- lanthanum bismuth aluminum oxide (LaBiAl<sub>2</sub>O<sub>6</sub>) (R32), (0001) in-plane biaxial strain of +1%: PBEsol volume 11 Å^3/atom
- lithium iron molybdenum oxide (LiFeMo<sub>2</sub>O<sub>8</sub>) (P-1): PBE+U cell length a 6.836 Å, lattice parameter b 7.139 Å, cell length c 7.675 Å [experimental value: a = 6.759, b = 7.177, c = 7.24 Å (single crystal, 173 K, single-crystal diffraction, on the paper's own axes)]
- Ta2NbSi6 (C222): PBEsol volume 14 Å^3/atom
- YSc2InN4 (R-3m), +2% biaxial strain in the (10-10) plane: PBEsol (remark: doubtful) CBM effective mass 0.37 mₑ
- Hf7ZrN8 (P-6m2), +2% biaxial strain in the (10-10) plane, other dimensions held: PBEsol mean nearest-neighbour distance 2.260 Å, shortest N nearest-neighbour distance 2.251 Å, distance from nitrogen to the furthest atom in its first coordination sphere 2.314 Å
- Mg2ZnO3 (P-3m1), +2% uniaxial strain along [0001], other dimensions held: LDA lowest optical phonon frequency at Γ (imaginary shown as negative) 145.7 cm-1
- strontium (Im-3m): revPBE c<sub>44</sub> 12.03 GPa, ν (Hill average) 0.309 [experimental value: Sr (fcc, Fm-3m): Poisson's ratio = 0.28 (polycrystal)]
- Mn<sub>4</sub>AlSiO<sub>8</sub> (P-1): PBE+U volume 12 Å^3/atom